Computed values

orthorhombic Ag2O3 (silver(III) oxide) in Fdd2
functional: DFT-r2SCAN
a: 10.49 Å
unit cell dimension b: 12.90 Å
c lattice constant: 3.695 Å
crystal density: 7.002 g cm⁻³
mean nearest-neighbour (NN) spacing: 1.982 Å
separation of the closest pair of atoms: 1.959 Å
experiment: a = 10.49, b = 12.869, c = 3.664 Å (diffraction, on the paper's own axes), density 7.084 g/cm³

Cd3S2Te in P63mc, neutral Cd-on-Te antisite, 48-atom cell
functional: WC
largest single-site spin moment (m_max): 0.000 μB

rhombohedral Al5Mn2 in R-3m, Vac_Al× defect (14-fold site), 28-atom cell
functional: DFT-r2SCAN
N(E) within ~0.4 eV of EF: 0.629 states/eV per atom

Ag8Y3, (001) thin film, about 11 Å thick ({210} on the underlying cubic axes)
functional: DFT-PBEsol
a: 4.207 Å
unit cell dimension b: 9.477 Å
mean nearest-neighbour (NN) spacing: 2.885 Å
thickness d from the bottommost to the topmost atom: 9.154 Å

NbMo2CrC2 in P3m1, Ti substituting for Nb, 1 in 4
functional: DFT-PBEsol
remark: doubtful: the average over energy may be far from the value at the Fermi level itself, and can even change the other way
N(E) within ~0.4 eV of EF: 0.571 states/eV per atom

TiPt3Te8 in P-3m1, Sb substituting for Pt (site 1 of 2), 1 in 12
functional: r2SCAN+D3(BJ)
substitutional energy: 1.50 eV

Zr2NbCN2 in I4/mmm, (001) surface, 13.7 Å film
functional: DFT-HSE06
WF: 2.22 eV

W3Nb4, (0001) thin film, about 13 Å thick ({111} on the underlying cubic axes), with Mo for the outermost W
functional: DFT-PBEsol
mean nearest-neighbour (NN) spacing: 2.667 Å
thickness d from the bottommost to the topmost atom: 11.39 Å
nearest-neighbour separation between a substitutional atom and the host film: 2.478 Å

monoclinic ZrSSe in P2/m, nanosheet, 3 layers
functional: r2SCAN+D3(BJ)
CBM depth below vacuum: 5.38 eV

orthorhombic Ga6Fe6Y in Immm, Fe_Ga× defect (site 2 of 3), 26-atom cell
functional: DFT-r2SCAN
N(E) within ~0.4 eV of EF: 0.533 states/eV per atom
spin polarisation of the electronic states near the Fermi level: -13.29 %
total spin moment per cell: 29.18 μB
largest single-site spin moment (m_max): 3.118 μB

orthorhombic CoHfGe in Pnma, (001) slab, 3.6 Å film
functional: HISS
theoretical bandgap: 0.00 eV

tetragonal GaO (gallium monoxide) in P41212, (001) slab, 13.5 Å film
functional: DFT-PBEsol
surface energy σ: 1.61 J m⁻²

monoclinic In2Au4Sb in P21/m, Vac_Au× defect (7-fold site), 28-atom cell
functional: DFT-HSE06
N(E) within ~0.4 eV of EF: 0.349 states/eV per atom

HgSbAs in R3m
functional: DFT-PBEsol
elastic-constant Debye temperature TD: 141.0 K

tetragonal Fe2NaSb2 in I4/mmm, (100) slab, 5.2 Å film
functional: SevenNet-l3i5 (machine-learned potential)
surface energy σ: 0.71 J m⁻²

Hf2ZrS4Se2 in C2
functional: rVV10
lowest optical-branch frequency at the BZ center (negative for an imaginary mode): 51.87 cm^-1